Ag₂HfSe₃ (Imm2, #44) was studied in HSE (remark: doubtful: it includes the strain energy of another functional's geometry), where its E_form equals -0.74 eV atom⁻¹.

Within GGA-PBEsol, NbInGa (Cmcm) is found to have an average volume per atom of 18.0 Å³ per atom.

Within SevenNet-l3i5 (machine-learned potential), Ba₂Fe₂OSe₂F₂ (I4/mmm, #139) is found to have an average volume per atom of 20.2 Å³ per atom. Measurements on Ba2Fe2OSe2F2 (I4/mmm) find a volume of 19.08 Å³/atom (293 K, diffraction).

Cs2ZnF5 (P4/mmm) was studied in r²SCAN (remark: without LO-TO splitting), where its highest optical phonon frequency at Γ equals 472 cm^-1.